Calculated properties

Task: estimate the GGA-PBEsol result for Mn2Fe3Rh2Ni3 [#123].
Answer: volume per atom 11.4 Å^3/atom

Task: estimate the GGA-PBEsol result for W2MoCo3 [Pmm2] (-1.2% biaxial strain in the (010) plane).
Answer: DOS near EF (about ±0.2 eV) 1.132 states/eV per atom, strain energy per atom 2.915 meV/atom and avg. in-plane stress (+ = tension) -3.053 GPa

Q: What does MACE-MPA-0 (machine-learned potential) give for TiV2CrN4 [Imma] (Imma order with 62% unlike pairs)?
A: The Voigt–Reuss–Hill shear modulus is 98.75 GPa, the modulus of elasticity (Hill average) is 262.5 GPa, the maximum zone-centre phonon frequency ω_max of the modelled cell is 519.3 1/cm, the total-energy difference E − E(ordered P2/m) is 4.588 meV/atom, the ν_VRH is 0.329 and the polycrystalline longitudinal elastic wave velocity vl is 7.936 km/s.

Q: What does EAM (force field) give for WPdNi6 [#123]?
A: The volume per atom is 11.9 Å^3/atom.

Q: What does PET-OMat-S (machine-learned potential) give for V3Co2 [P4/mmm]?
A: The Voigt–Reuss–Hill shear modulus is 59.21 GPa, the modulus of elasticity (Hill average) is 160.9 GPa, the C11 is 244.1 GPa, the C12 is 162.3 GPa, the C13 is 163.8 GPa and the C33 is 239.2 GPa.

Q: What does GGA-PBEsol give for BaPb3 [#166] (+1.5% [0001] uniaxial strain)?
A: The volume per atom is 32.9 Å^3/atom.

Q: What does LDA give for Ca3Cu2O5 [#71] (+1% isotropic strain within the (010) plane)?
A: The DOS near EF (about ±0.2 eV) is 0.238 states/eV per atom.

Task: estimate the PET-OMAD-S (machine-learned potential) result for alpha-lead dioxide.
Answer: volume per atom 13.8 Å^3/atom
When it is measured, the volume is 13.49 Å³/atom (diffraction).

Q: What does HISS give for GdY3Sc4O12 [#6]?
A: The hole conductivity effective mass (directional harmonic mean) is 0.962 mₑ and the maximum spin magnetic moment on a single atom is 6.920 μ_B.

Task: estimate the GGA-PBEsol result for Li5RhO4 [C2/m].
Answer: volume per atom 9.9 Å^3/atom

Task: estimate the GGA-PBEsol result for Zr2Nb2B3 [C2/m].
Answer: Debye temperature from elastic wave velocities 517.4 K

Q: What does rev-vdW-DF2 give for WTiMo2S8 [#44] (+1.6% [001] uniaxial strain)?
A: The volume per atom is 18.2 Å^3/atom.

Q: What does rev-vdW-DF2 give for CdBi2S4 [#166]?
A: The incompressibility is 40 GPa.

Q: What does r²SCAN give for TiTaO4 [#119] (-0.8% isotropic strain within the (001) plane)?
A: The volume per atom is 12.5 Å^3/atom.

Task: estimate the HSE06 result for ZrW2Se4Te2 [#156].
Answer: DOS near EF (about ±0.2 eV) 0.351 states/eV per atom

Q: What does HSE06 give for Mn3Co2IrSi6 [#12]?
A: The DOS near EF (about ±0.4 eV) is 0.139 states/eV per atom, the Voigt–Reuss–Hill shear modulus is 85.39 GPa, the modulus of elasticity (Hill average) is 231.0 GPa, the ν_VRH is 0.352, the polycrystalline longitudinal elastic wave velocity vl is 6.725 km/s and the transverse sound velocity vt of the polycrystalline aggregate is 3.211 km/s.

Task: estimate the GGA-PBEsol result for AlB6Sb7 [#146].
Answer: ΔHf 0.38 eV atom⁻¹

Task: estimate the HSE06 result for orthorhombic magnesium silicon nitride [#33].
Answer: computed lowest direct band-gap energy E_dir 6.043 eV and median optical transition energy 10.96 eV
Experimentally, MgSiN2 (Pna21) has a smallest direct gap of 6.35 eV (film, optical transmittance).

Task: estimate the TM result for CsCdBiBr6 [#149].
Answer: volume per atom 40.9 Å^3/atom

Q: What does r²SCAN give for Cu2HgGeSe2Te2 [#1]?
A: The volume per atom is 25.9 Å^3/atom.

Q: What does HSE06 give for Sr2TaNO3 [#71] (+1.5% isotropic strain within the (001) plane)?
A: The maximum first-shell N–neighbour separation r_max is 2.057 angstrom and the lattice strain Δd/d0 of the (001) planes is -0.893 %.

Task: estimate the r2SCAN+D3(BJ) result for KIrS2 [#164].
Answer: lowest Γ-point phonon frequency excluding acoustic modes (imaginary reported as negative) 107.5 1/cm, mean high-frequency relative permittivity 7.694 and mean long-wavelength refractive index 2.774

Task: estimate the HSE06 result for TaAu6Sb [#123] (at the lattice parameters of TaPd6Sb).
Answer: DOS near EF (about ±0.2 eV) 0.495 states/eV per atom, Voigt–Reuss–Hill shear modulus 25.63 GPa, modulus of elasticity (Hill average) 74.88 GPa, C11 349.8 GPa, C12 317.8 GPa and C13 307.0 GPa

Q: What does PET-OMat-S (machine-learned potential) give for Mn3Sn [#221] (remark: not the ground state)?
A: The ΔHf is 0.12 eV atom⁻¹.

Task: estimate the PET-OMAD-S (machine-learned potential) result for Mg6ZnAl [#123] (remark: without LO-TO splitting).
Answer: maximum zone-center phonon frequency (no LO-TO splitting) 272 1/cm

Task: estimate the LDA result for alpha-nitrogen [#205] (-1.2% [110] uniaxial strain).
Answer: computed lowest direct band-gap energy E_dir 7.106 eV
In experiments on N2 (Pa-3), the optical gap is 8.5 eV (film, 6 K, VUV absorption).

Task: estimate the GGA-PBEsol result for PbZn2O3 [#71] (remark: without LO-TO splitting).
Answer: maximum zone-center phonon frequency (no LO-TO splitting) 531 1/cm

Task: estimate the r2SCAN+D3(BJ) result for carbon [#139].
Answer: crystallographic density Dx 2.751 g/cm^3, nearest-neighbor distance averaged over all atoms 1.485 angstrom, unit-cell parameter a 1.793 angstrom, unit-cell parameter c 9.023 angstrom and mean first-shell distance ⟨R⟩ for the C site 1.485 angstrom
Measurements on C (hex, P63/mmc) find a density of 2.26 g/cm³.

Task: estimate the r²SCAN result for InGa6P4Sb3 [Cm] (+1% uniaxial strain along [010]).
Answer: computed lowest direct band-gap energy E_dir 0.417 eV

Task: estimate the LC-ωPBE result for K2LiAg3V2O8 [#81] (+2% isotropic strain within the (001) plane).
Answer: computed bandgap energy 8.37 eV

Q: What does SevenNet-l3i5 (machine-learned potential) give for Nb2WMoCo8 [#156]?
A: The C44 is 60.87 GPa, the ν_VRH is 0.357, the polycrystalline longitudinal elastic wave velocity vl is 5.769 km/s, the transverse sound velocity vt of the polycrystalline aggregate is 2.718 km/s and the Debye temperature from elastic wave velocities is 392.7 K.

Task: estimate the r²SCAN result for Mo3IrPtAl3 [#143] (50% unlike-species pairs, P3 ordering).
Answer: ΔHf -0.27 eV atom⁻¹